Computed values

Ta2Si in Pnma was studied in DFT (r2SCAN), where its mean atomic volume equals 16.2 Å3/atom. Within DFT (PBEsol), Ti3Ni in P63/mmc is found to have a mean atomic volume of 14.6 Å3/atom. MgSnO2 in Ama2 was studied in SevenNet-l3i5 (machine-learned potential), where its mean atomic volume equals 18.2 Å3/atom. Within DFT (r2SCAN), BaMnP2Se8 in P-3 is found to have a mean atomic volume of 25.3 Å3/atom. Within r²SCAN+D3(BJ), Ca4Bi3SbSe8F4 in I4mm is found to have a mean atomic volume of 23.2 Å3/atom. Within DFT (r2SCAN), Pd4Au4Ag in I4/mmm is found to have a mean atomic volume of 16.3 Å3/atom. VRh8 in I4/mmm was studied in DFT (PBEsol), where its mean atomic volume equals 13.4 Å3/atom. Within DFT (PBEsol), TiRhCu in I4mm is found to have a mean atomic volume of 13.5 Å3/atom. Within DFT (r2SCAN), V5MoFe4 in P4/mmm (remark: doubtful) is found to have a mean atomic volume of 13.1 Å3/atom. Within DFT (PBEsol), Mg4S2SeTe in P4mm is found to have a mean atomic volume of 20.4 Å3/atom. CrTi2ZrN4 in R3m was studied in DFT (PBEsol), where its mean atomic volume equals 9.7 Å3/atom. Within DFT (r2SCAN), MnFe2Ni in R-3m (remark: doubtful) is found to have a mean atomic volume of 12.2 Å3/atom. Within PET-OMat-S (machine-learned potential), HfScAl3 in C2 is found to have a mean atomic volume of 18.8 Å3/atom. CaHe2ZrF6 in Fm-3m was studied in hybrid DFT (HSE06), where its mean atomic volume equals 15.7 Å3/atom. Within vdW-DF-cx, La4CoBiSb in Amm2 is found to have a mean atomic volume of 29.2 Å3/atom. SrIrRhO6 in P312 was studied in MACE-MPA-0 (machine-learned potential), where its mean atomic volume equals 14.5 Å3/atom. CdHg3S2SeTe in Amm2 was studied in Stillinger-Weber (force field), where its mean atomic volume equals 27.8 Å3/atom. Within DFT (PBEsol), Zr2TiZn3 in P4/mmm is found to have a mean atomic volume of 16.8 Å3/atom. NaLuSeS in P2/m was studied in PET-OMAD-S (machine-learned potential), where its mean atomic volume equals 22.8 Å3/atom. SrScAu2Zn2 in C2/m was studied in hybrid DFT (HSE06), where its mean atomic volume equals 22.0 Å3/atom. Within LDA+U, U2S3OCl4 in R3m is found to have a mean atomic volume of 24.3 Å3/atom. Within r²SCAN+rVV10, V10Mn in C2/m is found to have a mean atomic volume of 12.8 Å3/atom. In the lab, AlSb (F-43m) shows a volume of 28.86 Å³/atom (diffraction). Within SOGGA11, AlSb in F-43m is found to have a mean atomic volume of 29.4 Å3/atom. Mg2GeSi2O8 in C2/m was studied in rigid-ion Morse (force field), where its mean atomic volume equals 10.5 Å3/atom.